First-principles data

* ordered Zr0.6Ti0.4N(100) slab (C2/m), 7.1 Å film: PBEsol E_vac − EF 2.9 eV
* TaReS2Te2(110) slab (Imm2), 5.1 Å film: PBE E_vac − EF 4.8 eV
* rock-salt hafnium(III) nitride(001) slab, 6.8 Å film: PBEsol E_vac − EF 2.4 eV; vs experiment: HfN (Fm-3m): work function = 3.7 eV
* CoNiCu2(110) slab (Pmmm), 4.1 Å film: PBEsol E_vac − EF 5.0 eV
* ordered W0.25Mo0.75(0001) slab (R-3m), 3.7 Å film: PBEsol E_vac − EF 4.2 eV
* TaMo2(110) slab (Fmmm), 3.9 Å film: AM05 E_vac − EF 3.7 eV
* pyrite-type palladium diantimonide(001) slab, 9.7 Å film: PBEsol E_vac − EF 4.3 eV
* LiCd, (111)-oriented slab, about 8 Å thick, with Zn for the outermost Cd: PBEsol E_vac − EF 2.8 eV
* MgAg3, (111)-oriented slab, about 7 Å thick, with Ti for the outermost Mg: PBEsol E_vac − EF 4.4 eV
* HfTaSe4 (C2/m), 2D form, 1 layer: PBE+D3(BJ) E_vac − EF 4.8 eV
* TiAl (titanium monoaluminide) (C2/m), (010) face, 13.2 Å film: r²SCAN E_vac − EF 3.4 eV
* rhombohedral germanium(II) selenide, 2D form, 3 layers: LDA (remark: doubtful) E_vac − EF 5.0 eV; vs experiment: GeSe (Pnma): work function = 5.27 eV (photoemission)